DFT results

crystal; symmetry; system; theory; remark; result; experiment
C₆H₁₁Cl₃O₂; P2₁/c; -; rVV10; -; theoretical smallest direct gap 5.235 eV; -
Hf₄Mo; R3̄m; -; DFT-LDA; -; density of states within about 0.2 eV of the Fermi level 0.874 states/eV per atom; -
La₅As₄Bi; I4/mmm; -; LAK; -; density of states within about 0.2 eV of the Fermi level 0.055 states/eV per atom; -
Be₃ZnTe₃S; R3m; -; HSE06 hybrid DFT; -; "lattice constant a 7.870 Å; lattice constant c 9.692 Å; density 4.862 g/cm³; mean distance to the nearest neighbour 2.309 Å"; -
CoNi₇; P6̄m2; -; DFT-LDA; -; energy of formation 0.02 eV/atom; -
Sr₂SnI₆; R3̄m; under 1 GPa; HLE17; -; theoretical smallest direct gap 2.779 eV; -
γ-tellurium dioxide; -; uniaxially strained by -1% along [001]; PET-MAD-S 1.6 (machine-learned potential); -; volume 15.6 Å³/atom; unstrained TeO2 (P212121): volume = 15.23 Å³/atom (diffraction)
C₁₀O₁₀Re₂; C2/c; -; HSE12s; -; theoretical smallest direct gap 3.835 eV; -
FeNiSe₄; P2₁/c; -; PET-OMat-S (machine-learned potential); -; "shear modulus (Hill average) 64.02 GPa; Young's modulus (Hill average) 159.6 GPa; Poisson's ratio (Hill average) 0.246; longitudinal speed of sound in a polycrystal 5.184 km/s; transverse speed of sound in a polycrystal 3.007 km/s; elastic Debye temperature 387.7 K"; -
Zr₄PbSiN₂; P2/m; cell parameters taken from Ti₄PbSiN₂; r2SCAN meta-GGA; -; density of states within about 0.2 eV of the Fermi level 0.377 states/eV per atom; -
AgAl₂Se₄; P4̄2m; -; HSE06 hybrid DFT; -; energy of formation -0.68 eV/atom; -
Ti3SSe5; Cm; -; r2SCAN+D3(BJ); -; energy of formation -1.35 eV/atom; -
β-vanadium(V) oxide; P2₁/m; +2% biaxial strain parallel to (001); LDA (VWN); -; theoretical band gap 1.27 eV; unstrained V2O5 (Pmmn): band gap = 2.2 eV (indirect)
CsCdSb; P63mc; -; r2SCAN0; -; theoretical band gap 1.19 eV; -
TiNb₂Ga₃; Cmmm; -; HSE06 hybrid DFT; -; volume 16.0 Å³/atom; -
Ba₂Pd₃SiZn₄; C222; -; r2SCAN meta-GGA; -; volume 20.8 Å³/atom; -
ordered GeS₀.₅Se₀.₅; Pmn2₁; -; HSE06@PBE; -; theoretical smallest direct gap 1.598 eV; GeS0.5Se0.5 (alloy, Pnma): smallest direct gap = 1.38 eV (polarised absorption and photoreflectance)
Zn₂AgS₄; Fd3̄m; -; SevenNet-0 (machine-learned potential); -; bulk modulus 64 GPa; -
CaFe₂C₂; I4/mmm; under 2 GPa; r2SCAN-L; -; density of states within about 0.2 eV of the Fermi level 0.555 states/eV per atom; -
HfZrMoN₂; Cm; -; GGA-PBEsol; -; energy of formation -1.39 eV/atom; -
Ni₂Mo₃O₈; P6₃mc; uniaxially strained by +2% along [0001], zero transverse strain; GGA-PBEsol; doubtful: a label or description may not fit the structure that was computed; "density of states within about 0.4 eV of the Fermi level 0.411 states/eV per atom; spin polarisation near the Fermi level -44.38 %; largest spin moment on one atom 1.471 μB; energy relative to the unstrained cell 2.165 meV/atom; uniaxial stress, positive in tension 3.758 GPa"; unstrained Ni2Mo3O8 (hexagonal, polar honeycomb M2Mo3O8 type, P63mc): ordered moment = 1.47 μB (single crystal, for Ni, 2 K, single-crystal neutron diffraction)
Ba₂MgF₆; I4/mmm; under +2.25% shear between [001] and [100]; GGA-PBEsol; -; "energy relative to the unstrained cell 0.839 meV/atom; shear stress 0.818 GPa"; -
BaCaPb; P4/nmm; -; SCAN; -; theoretical smallest direct gap 0.254 eV; -
Zr3Co2Ga3; P-62m; +4.5% shear strain between [1-100] and [0001]; r2SCAN meta-GGA; -; "density of states within about 0.2 eV of the Fermi level 0.524 states/eV per atom; energy relative to the unstrained cell 9.686 meV/atom; shear stress 4.109 GPa"; -